First-principles data

germanium carbide [P42/mnm]
functional: PBEsol on HSE06 bands with spin–orbit coupling
isotropically averaged electron mobility μe at room temperature: 938.0 cm²/Vs
electron mobility (⊥ c, 300 K): 1009 cm²/Vs

Pb2HgZnS4 [P3m1]
functional: LDA
ΔHf: -0.42 eV/atom

TiSn3SSe7 [P3m1]
functional: vdW-DF2
remark: doubtful: the gap is so narrow that the bands may be crossed or inverted
calculated electronic band gap: 0.13 eV

cubic boron monoarsenide [F-43m], P = 3 GPa
functional: HSE06
calculated electronic band gap: 1.84 eV
expt.: BAs (cubic (zinc blende), F-43m) at ambient pressure: band gap = 1.82 eV (single crystal, 300 K, UV-visible absorption)

Y4In2O [I4/mmm]
functional: MACE-MPA-0 (machine-learned potential)
isotropic shear modulus μ (Hill approximation): 29.56 GPa
Young's modulus (Voigt–Reuss–Hill average): 75.89 GPa
C11: 113.4 GPa
C12: 45.64 GPa
C13: 33.75 GPa
C33: 82.64 GPa

Rh2In2Sn [P-3m1], +3% biaxial (0001) strain at constant perpendicular cell length
functional: SevenNet-l3i5 (machine-learned potential)
E_strained − E_unstrained: 24.86 meV per atom
average in-plane normal stress (+ tensile, − compressive): 6.200 GPa

CdSn2As2 [R-3m]
functional: HSE12s
calculated electronic band gap: 0.00 eV

KGaSe2 [C2/c], +2.4% biaxial strain in the (001) plane, other dimensions held
functional: r2SCAN
remark: without LO-TO splitting
ω_max(Γ): 282 cm-1

LiBa2AgSb2 [P-6m2]
functional: PBEsol
average electron effective mass: 0.30 m_0

NaYSSe [R3m]
functional: MACE-MPA-0 (machine-learned potential)
C44: 17.62 GPa
Poisson's ratio (Voigt–Reuss–Hill average): 0.236
longitudinal sound velocity vl (polycrystalline): 4.322 km s⁻¹
transverse acoustic velocity vT in polycrystalline form: 2.540 km s⁻¹
Debye characteristic temperature from elastic data: 287.7 K

Al4TiGeO10 [Amm2]
functional: HSE06
calculated lowest direct bandgap: 5.227 eV

aluminium orthovanadate [F-43m], ε_biax = +2% in the (001) plane
functional: HSE06
calculated electronic band gap: 4.93 eV

Cs2Ca2SbBi [P4mm]
functional: SCAN
calculated electronic band gap: 1.68 eV

KCuCl2 [R-3m], +2% biaxial strain in the (0001) plane
functional: r2SCAN
lowest ω_opt(Γ) (< 0 if imaginary): 86.74 cm-1
one-third of the trace of the high-frequency dielectric tensor: 2.214
isotropically averaged refractive index n(λ → ∞): 1.488
birefringence Δn (ne − no): 0.123

rutile chromium(IV) oxide
functional: PBEsol
remark: not the ground state
electronic DOS in a window of about ±0.2 eV centered on the Fermi energy: 0.717 states/eV per atom
maximum spin magnetic moment on a single atom: 1.476 Bohr magnetons

HInS2 [R3m]
functional: PBEsol
hole effective mass mh* harmonically averaged over directions: 0.922 m_0
C11: 78.06 GPa
C12: 36.41 GPa
C13: 13.12 GPa
C33: 57.11 GPa